DFT results

SnGeSe₂, Bi substituting for Se (next to 2 Ge and 1 Sn) in a sheet, 1 of 16 replaced
functional: SG4
calculated widest gap near the Fermi level: 0.405 eV
calculated gap between filled and empty levels: 0.000 eV

monoclinic CaO₂ (space group C2/c, No. 15), Na substituting for Ca, 1 of 18 replaced
functional: DFT-PBEsol
calculated widest gap near the Fermi level: 3.029 eV
calculated gap between filled and empty levels: 0.000 eV

monoclinic Zn₃Ta₂O₈ (space group C2/c, No. 15), Co substituting for Zn (site 1 of 2), 1 of 6 replaced
functional: DD-r2SCANH
calculated widest gap near the Fermi level: 5.309 eV
calculated gap between filled and empty levels: 5.309 eV
net spin moment of the cell: 3 μB
largest spin moment on one atom: 2.726 μB
experiment: undoped Zn3Ta2O8 (C2/c): band gap = 4.5 eV (powder, UV-Vis diffuse reflectance)

cubic K₂Pb₂O₃ (space group I2₁3, No. 199), neutral O self-interstitial, supercell of 28 atoms
functional: B1WC
calculated widest gap near the Fermi level: 1.599 eV
calculated gap between filled and empty levels: 1.599 eV

rhombohedral Be₃CdZn₃S₇ (space group R3m, No. 160), neutral S vacancy (site 6 of 7), supercell of 42 atoms
functional: DFT-r2SCAN
calculated widest gap near the Fermi level: 2.408 eV
calculated gap between filled and empty levels: 2.408 eV

monoclinic Y₆ScInN₈ (space group P2/m, No. 10), neutral Y vacancy (site 3 of 4), supercell of 32 atoms
functional: r2SCAN+SOC
calculated widest gap near the Fermi level: 1.428 eV
calculated gap between filled and empty levels: 0.000 eV

orthorhombic Sc₅In₃N₈ (space group Amm2, No. 38), neutral Li at an interstitial site, supercell of 32 atoms
functional: DFT-HSE06
calculated widest gap near the Fermi level: 2.041 eV
calculated gap between filled and empty levels: 0.000 eV

α-Zn₃V₂O₈, Re substituting for vanadium, 1 of 4 replaced
functional: DFT (LDA)
calculated widest gap near the Fermi level: 2.235 eV
calculated gap between filled and empty levels: 0.206 eV
experiment: undoped Zn3V2O8 (Cmce): band gap = 2.96 eV (powder, UV-vis absorption edge with integrating sphere)

monoclinic SnGe₄S₄Se (space group Cm, No. 8), neutral Ge vacancy (site 1 of 4), supercell of 30 atoms
functional: HISS
calculated widest gap near the Fermi level: 0.300 eV
calculated gap between filled and empty levels: 0.032 eV

triclinic Bi₂Te₂S (space group P1̄, No. 2), neutral Te-on-Bi antisite defect (6-fold site), supercell of 30 atoms
functional: r2SCAN0
calculated widest gap near the Fermi level: 0.580 eV
calculated gap between filled and empty levels: 0.000 eV
experiment: undoped Bi2Te2S (R-3m): band gap = 0.22 eV (polycrystal, from the Seebeck coefficient against temperature)

tetragonal SrCu₂O₂ (space group I4₁/amd, No. 141), Rb substituting for Sr, 1 of 6 replaced
functional: DFT-HSE06
calculated widest gap near the Fermi level: 2.265 eV
calculated gap between filled and empty levels: 0.702 eV
net spin moment of the cell: 1 μB
largest spin moment on one atom: 0.195 μB
experiment: undoped SrCu2O2 (I41/amd): band gap = 3.34 eV (polycrystal, spectroscopic ellipsometry)

La2MoO6 (space group I41/acd), Pb substituting for Mo, 1 in 4
functional: DFT-r2SCAN
calculated widest gap near the Fermi level: 2.361 eV
calculated gap between filled and empty levels: 0.000 eV
experiment: La2MoO6 (I41/acd): optical gap = 3.65 eV (at an unstated temperature, by reflection spectroscopy, on a powder)

monoclinic Zn₃Mo₂O₉ (space group P2₁/m, No. 11), Pb substituting for Mo (site 2 of 2), 1 of 4 replaced
functional: DFT-r2SCAN
calculated widest gap near the Fermi level: 1.406 eV
calculated gap between filled and empty levels: 0.000 eV

RhBr3, S substituting for Br in a sheet, 1 in 24
functional: HISS
calculated widest gap near the Fermi level: 2.645 eV
calculated gap between filled and empty levels: 2.645 eV
net spin moment of the cell: 1 μB
largest spin moment on one atom: 0.564 μB

rhombohedral Cd₂Zn₅S₅Te₂ (space group R3m, No. 160)
functional: r2SCAN+rVV10
calculated widest gap near the Fermi level: 0.536 eV
calculated gap between filled and empty levels: 0.536 eV

HfSeHBr, neutral Se vacancy in a sheet, supercell of 36 atoms
functional: HISS
calculated widest gap near the Fermi level: 1.766 eV
calculated gap between filled and empty levels: 1.766 eV

HgZn2S3 (space group R3)
functional: mBEEF
calculated widest gap near the Fermi level: 1.571 eV
calculated gap between filled and empty levels: 1.571 eV

wurtzstannite Cu₂ZnGeS₄, Ir substituting for Ge, 1 of 4 replaced
functional: HSE12s
calculated widest gap near the Fermi level: 0.803 eV
calculated gap between filled and empty levels: 0.803 eV
net spin moment of the cell: 1 μB
largest spin moment on one atom: 0.434 μB
experiment: undoped Cu2ZnGeS4 (wurtz-stannite, Pmn21): band gap = 2.25 eV (direct)

quadruple perovskite YMn₃Al₄O₁₂
functional: rMGGAC
remark: not the ground state
calculated widest gap near the Fermi level: 2.317 eV
calculated gap between filled and empty levels: 2.317 eV

α-quartz GeO₂ (space group P3₁21, No. 152), Se substituting for O, 4.17% Se substitution
functional: DFT-PBEsol
calculated widest gap near the Fermi level: 1.823 eV
calculated gap between filled and empty levels: 1.823 eV
experiment: undoped GeO2 (hexagonal, quartz type, P3121): band gap = 6.6 eV

trigonal InAl₅As₃Sb₃ (space group P3m1, No. 156)
functional: DFT-r2SCAN
calculated widest gap near the Fermi level: 0.751 eV
calculated gap between filled and empty levels: 0.751 eV

monoclinic Zn₇S₄Se₃ (space group Cm, No. 8), neutral S self-interstitial, supercell of 28 atoms
functional: DD-RSH-CAM
calculated widest gap near the Fermi level: 3.020 eV
calculated gap between filled and empty levels: 3.020 eV

chalcopyrite-type CuPN₂, Ru substituting for Cu, 10% Ru substitution
functional: DFT-HSE06
remark: doubtful
calculated widest gap near the Fermi level: 1.184 eV

orthorhombic Al₂PSb (space group Pmc2₁, No. 26), Zn substituting for Al (site 2 of 2), 1 of 16 replaced
functional: DFT-HSE06
calculated widest gap near the Fermi level: 1.204 eV
calculated gap between filled and empty levels: 0.000 eV